According to GGA-PBE, YSc2InN4 [I4/mmm, tetragonal] (uniaxial strain ∥ [110]: -2.4%) has a mean atomic volume of 12.6 Å^3/atom.

According to r²SCAN, α-NiS [P6_3/mmc, hexagonal] (under biaxial strain of -1.2% in the (0001) plane) has a mean atomic volume of 13.0 Å^3/atom. Experiment gives unstrained NiS (P63/mmc) a volume of 13.71 Å³/atom (300 K, diffraction).

At the MACE-MPA-0+D3(BJ) (machine-learned potential) level, HfSiO4 [I4_1md, tetragonal] shows a mean atomic volume of 10.1 Å^3/atom. When HfSiO4 (I41/amd) is measured, the volume is 10.73 Å³/atom (diffraction).

According to GGA-PBE, Ga2AlAs3 [I-4m2, tetragonal] has a mean atomic volume of 23.9 Å^3/atom.

At the GGA-PBE level, Al4SbPAs2 [Pm] (-2% biaxial strain in the (001) plane) shows a mean atomic volume of 23.7 Å^3/atom.

At the RPBE level, face-centered cubic Au shows a mean atomic volume of 18.8 Å^3/atom. When it is measured, the volume is 16.96 Å³/atom (diffraction).

According to PBE+D3(BJ), alpha-Tl has a mean atomic volume of 29.6 Å^3/atom. In the lab, it shows a volume of 28.57 Å³/atom (297 K, diffraction).

According to SevenNet-0 (machine-learned potential), KLiBi2O6 [R3m, rhombohedral] has a mean atomic volume of 15.7 Å^3/atom.

According to GGA-PBEsol, CdZn4Se3Te2 [R3m] has a mean atomic volume of 25.7 Å^3/atom.

At the PET-OMat-S (machine-learned potential) level, HfNbV2O8 [C2/m, monoclinic] shows a mean atomic volume of 11.6 Å^3/atom.

At the PW91 level, Cd2SSe [P3m1, trigonal] shows a mean atomic volume of 27.6 Å^3/atom.

According to PET-MAD-S 1.6 (machine-learned potential), Cd5STe4 [R3m, rhombohedral] has a mean atomic volume of 33.1 Å^3/atom.

According to LAK, HfSi2GeO8 [P-1, triclinic] (at 12 GPa) has a mean atomic volume of 9.0 Å^3/atom.

At the PET-OMat-S (machine-learned potential) level, NiMgZn2 [P4/mmm, tetragonal] shows a mean atomic volume of 14.6 Å^3/atom.

According to GGA-PBE, Ga3AlN4 [P-43m] (+2% biaxial strain in the (110) plane) has a mean atomic volume of 12.1 Å^3/atom.

According to GGA-PBE, SiO2 [P6222] (+3% biaxial strain in the (10-10) plane) has a mean atomic volume of 14.4 Å^3/atom. Experiment gives unstrained SiO2 (P6222) a volume of 13.23 Å³/atom (diffraction).

At the r2SCAN+rVV10 level, BaPbZrHfO6 [P4mm, tetragonal] (at 5 GPa) shows a mean atomic volume of 14.0 Å^3/atom.

At the GFN1-xTB (tight binding) level, alpha-Si3N4 shows a mean atomic volume of 11.4 Å^3/atom. In the lab, it shows a volume of 10.49 Å³/atom (diffraction).

At the MACE-MPA-0 (machine-learned potential) level, InGaO3 [R32] shows a mean atomic volume of 11.6 Å^3/atom. In the lab, InGaO3 (P63/mmc) shows a volume of 11.42 Å³/atom (diffraction).

At the PET-MAD-S 1.6+D3(BJ) (machine-learned potential) level, alpha-BeBr2 (uniaxial strain ∥ [001]: -3%) shows a mean atomic volume of 26.0 Å^3/atom. In experiments on unstrained BeBr2 (Ibam), the volume is 26.77 Å³/atom (diffraction).

According to GGA-PBEsol, WGeSi [Ibam, orthorhombic] (uniaxial strain ∥ [010]: +2.4%) has a mean atomic volume of 14.4 Å^3/atom.

According to MACE-MPA-0 (machine-learned potential), TiMoCo6 [P-6m2, hexagonal] (under biaxial strain of -2.4% in the (0001) plane) has a mean atomic volume of 11.3 Å^3/atom.

At the PET-OMAD-S (machine-learned potential) level, W2SiC [P4/mmm] shows a mean atomic volume of 12.9 Å^3/atom.

At the DFT-LDA level, CuSbF4 [Cmmm, orthorhombic] (at 3 GPa) shows a mean atomic volume of 13.7 Å^3/atom.

At the r²SCAN level, FePdCo2 [I4/mmm, tetragonal] (under biaxial strain of +2.4% in the (001) plane) shows a mean atomic volume of 12.5 Å^3/atom.

At the r²SCAN level, TiZrN2 [P4/mmm] (at 4 GPa) shows a mean atomic volume of 10.8 Å^3/atom.

At the PET-OMAD-S (machine-learned potential) level, CdGePAs [R3m, rhombohedral] shows a mean atomic volume of 24.1 Å^3/atom.

At the r²SCAN level, ScIrSb [P-62m, hexagonal] shows a mean atomic volume of 19.0 Å^3/atom.

According to r²SCAN, ThBi2 [P4/nmm, tetragonal] has a mean atomic volume of 32.2 Å^3/atom. Measurements on it find a volume of 31.27 Å³/atom (diffraction).

At the GGA-PBE level, PbNbCSn [P3m1, trigonal] (at 2 GPa) shows a mean atomic volume of 21.1 Å^3/atom.

According to PET-OMAD-S (machine-learned potential), rocksalt AgF [Fm-3m, cubic] has a mean atomic volume of 14.5 Å^3/atom. Experiment gives AgF (Fm-3m) a volume of 14.89 Å³/atom (diffraction).

At the r²SCAN level, In2GaSb3 [P3m1, trigonal] shows a mean atomic volume of 33.2 Å^3/atom.